DFT results

When Mg3TiRh4 (R-3m) is calculated with PET-MAD-S 1.6 (machine-learned potential), the volume is 14.5 Å³/atom.
When Zn3CdSe2Te2 (R3m) is calculated with DFT (PBEsol), the volume is 26.5 Å³/atom.
When CsHgBrI2 (P21/m) is calculated with PET-OMAD-S (machine-learned potential), the volume is 44.1 Å³/atom.
When TiMo5Nb6 (Immm) is calculated with MACE-MPA-0 (machine-learned potential), the volume is 16.9 Å³/atom.
When Ge3As2P (C2/m) is calculated with HSE06+D3, the volume is 23.1 Å³/atom.
When Sc4BiSbS2 (C2/c) is calculated with hybrid DFT (HSE06), the volume is 22.1 Å³/atom.
We ran DFT (PBEsol) on CuAg6 (Fmmm) and found that its volume is 15.9 Å³/atom.
When Zn2Mg3CdO6 (Cm) is calculated with DFT (PBEsol), the volume is 12.5 Å³/atom.
When In2Al3P3As2 (Cm) is calculated with hybrid DFT (HSE06), the volume is 23.4 Å³/atom.
When Hf3Sc2YN6 (C2/m) is calculated with DFT (r2SCAN), the volume is 12.0 Å³/atom.
We ran PET-MAD-S 1.6 (machine-learned potential) on PdLuSi (Fdd2) and found that its volume is 18.9 Å³/atom.
We ran DFT (r2SCAN) on Au18Mn2Ta3Hf (I4mm) and found that its volume is 17.7 Å³/atom.
We ran MACE-MPA-0+D3(BJ) (machine-learned potential) on AgRbO2 (Cmcm) (remark: doubtful: it relaxed to a cell whose proportions differ from the given one's by over 8%) and found that its volume is 20.3 Å³/atom.
When Bi4In8Se3S (C222) is calculated with HISS, the volume is 27.1 Å³/atom.
When KHI2 (I4/mcm) is calculated with MACE-MPA-0 (machine-learned potential), the volume is 35.7 Å³/atom.
When Ca2LaInSeS3 (Pm) is calculated with MACE-MPA-0+D3(BJ) (machine-learned potential), the volume is 25.1 Å³/atom.
We ran PET-MAD-S 1.6 (machine-learned potential) on ZrCu2S3 (C2/m) and found that its volume is 18.9 Å³/atom.
When Hf4CoAg (P4/mmm) is calculated with MACE-MPA-0 (machine-learned potential), the volume is 19.1 Å³/atom.
We ran HISS on BiSn2AuNi3 (P1) and found that its volume is 17.6 Å³/atom.
We ran r2SCAN+rVV10 on FeSeO4 (Pmn2_1) (remark: not the ground state) and found that its volume is 11.8 Å³/atom.
When La5TlSe2S2 (Cm) is calculated with DFT (r2SCAN), the volume is 28.7 Å³/atom.
We ran r2SCAN+rVV10 on Co2C (Pnnm) and found that its volume is 8.8 Å³/atom. Measurements on it find a volume of 9.38 Å³/atom (diffraction).
We ran r2SCAN+D3(BJ) on YHI2 (R3m) and found that its volume is 26.6 Å³/atom.
When Ni5CoZrSi6 (Cmm2) is calculated with DFT (PBEsol), the volume is 12.0 Å³/atom.